Crystal & Symmetry & System & Theory & Result & observed \\
\hline
ZrGeO4 & I-4m2 & - & MACE-MPA-0 (machine-learned potential) & C$_{44}$ 46.64 GPa; polycrystalline Poisson's ratio ν (Hill average) 0.354; longitudinal sound speed in the polycrystalline material 6.948 km s⁻¹; transverse sound velocity v$_{t}$ of the polycrystalline aggregate 3.303 km s⁻¹; θ$_{D}$ from elastic constants 470.9 K & - \\
B2 NiAl & Pm-3m & - & rev-vdW-DF2 & C$_{44}$ 117.6 GPa & C44 116.8 GPa (single crystal) \\
VRu & Pm$\bar{3}$m, no. 221 & fixed VFe cell & GGA-PBEsol & C$_{44}$ 175.7 GPa; polycrystalline Poisson's ratio ν (Hill average) 0.368; longitudinal sound speed in the polycrystalline material 7.822 km s⁻¹; transverse sound velocity v$_{t}$ of the polycrystalline aggregate 3.579 km s⁻¹; θ$_{D}$ from elastic constants 533.1 K & - \\
beryllium & P6$_{3}$/mmc, no. 194 & - & PET-OMAD-S (machine-learned potential) & C$_{44}$ 147.9 GPa; polycrystalline Poisson's ratio ν (Hill average) 0.092; longitudinal sound speed in the polycrystalline material 12.47 km s⁻¹; transverse sound velocity v$_{t}$ of the polycrystalline aggregate 8.359 km s⁻¹; θ$_{D}$ from elastic constants 1370 K & C44 155 GPa (hexagonal, single crystal), Poisson's ratio 0.08 (I-70-A optical grade), longitudinal speed of sound 12.89 km/s (isotropic), transverse speed of sound 8.88 km/s (polycrystal, 295 K), Debye temperature 1440 K (hcp, low-temperature value) \\
Sn$_{2}$Si$_{4}$C$_{5}$Ge & P3m1, no. 156 & - & PET-OMat-S (machine-learned potential) & C$_{44}$ 65.19 GPa; polycrystalline Poisson's ratio ν (Hill average) 0.259; empirically estimated Vickers hardness 11.92 GPa; longitudinal sound speed in the polycrystalline material 7.126 km s⁻¹; transverse sound velocity v$_{t}$ of the polycrystalline aggregate 4.062 km s⁻¹; θ$_{D}$ from elastic constants 558.3 K & - \\
V2GeSn & R3m & - & GGA-PBE & C$_{44}$ 3.15 GPa & - \\
Zn$_{5}$STe$_{4}$ & I4/mmm, no. 139 & - & PET-OMat-S (machine-learned potential) & C$_{44}$ 3.81 GPa & - \\
SnGe2S3 & P3m1 & - & GGA-PBEsol & C$_{44}$ 42.66 GPa; longitudinal sound speed in the polycrystalline material 4.401 km s⁻¹; transverse sound velocity v$_{t}$ of the polycrystalline aggregate 2.547 km s⁻¹; θ$_{D}$ from elastic constants 307.0 K & - \\
Pb$_{6}$SnSe$_{7}$ & I4/mmm, no. 139 & - & MACE-MPA-0 (machine-learned potential) & C$_{44}$ 13.40 GPa; polycrystalline Poisson's ratio ν (Hill average) 0.290; longitudinal sound speed in the polycrystalline material 3.090 km s⁻¹; transverse sound velocity v$_{t}$ of the polycrystalline aggregate 1.682 km s⁻¹; θ$_{D}$ from elastic constants 180.0 K & - \\
titania & P4$_{2}$/mnm, no. 136 & fixed SnO$_{2}$ cell & DFT-LDA & C$_{44}$ 90.30 GPa; polycrystalline Poisson's ratio ν (Hill average) 0.179; longitudinal sound speed in the polycrystalline material 7.481 km s⁻¹; transverse sound velocity v$_{t}$ of the polycrystalline aggregate 4.678 km s⁻¹; θ$_{D}$ from elastic constants 671.5 K & unstrained TiO2 (P42/mnm): longitudinal speed of sound 9.26 km/s (Voigt-Reuss-Hill average of measured elastic constants); unstrained TiO2 (rutile, P42/mnm): C44 124 GPa (298 K), Poisson's ratio 0.28, transverse speed of sound 5.15 km/s (polycrystal), Debye temperature 758 K (single crystal, calorimetric, low-temperature limit, helium range) \\
Al$_{2}$AsBi & P3m1, no. 156 & - & PET-OMat-S (machine-learned potential) & C$_{44}$ 20.76 GPa; polycrystalline Poisson's ratio ν (Hill average) 0.283; longitudinal sound speed in the polycrystalline material 4.015 km s⁻¹; transverse sound velocity v$_{t}$ of the polycrystalline aggregate 2.208 km s⁻¹; θ$_{D}$ from elastic constants 240.5 K & - \\
CuInSn & P3m1 & - & SevenNet-l3i5 (machine-learned potential) & C$_{44}$ 7.61 GPa; polycrystalline Poisson's ratio ν (Hill average) 0.453; longitudinal sound speed in the polycrystalline material 2.881 km s⁻¹; transverse sound velocity v$_{t}$ of the polycrystalline aggregate 0.842 km s⁻¹; θ$_{D}$ from elastic constants 101.4 K & - \\
HfZr$_{4}$S$_{10}$ & R$\bar{3}$m, no. 166 & - & MACE-MPA-0 (machine-learned potential) & C$_{44}$ 28.63 GPa; polycrystalline Poisson's ratio ν (Hill average) 0.221; longitudinal sound speed in the polycrystalline material 5.629 km s⁻¹; transverse sound velocity v$_{t}$ of the polycrystalline aggregate 3.370 km s⁻¹; θ$_{D}$ from elastic constants 419.9 K & - \\
Ga$_{3}$As$_{2}$Sb & I$\bar{4}$m2, no. 119 & - & DFT-LDA & C$_{44}$ 50.30 GPa; polycrystalline Poisson's ratio ν (Hill average) 0.246; empirically estimated Vickers hardness 6.074 GPa; longitudinal sound speed in the polycrystalline material 4.641 km s⁻¹; transverse sound velocity v$_{t}$ of the polycrystalline aggregate 2.694 km s⁻¹; θ$_{D}$ from elastic constants 308.5 K & - \\
TaWCr$_{2}$N$_{2}$ & P4mm, no. 99 & - & PET-OMat-S (machine-learned potential) & C$_{44}$ 110.4 GPa; polycrystalline Poisson's ratio ν (Hill average) 0.293; longitudinal sound speed in the polycrystalline material 6.331 km s⁻¹; transverse sound velocity v$_{t}$ of the polycrystalline aggregate 3.428 km s⁻¹; θ$_{D}$ from elastic constants 512.0 K & - \\
PbZnSe$_{2}$ & P3m1, no. 156 & - & DFT-LDA & C$_{44}$ -23.90 GPa & - \\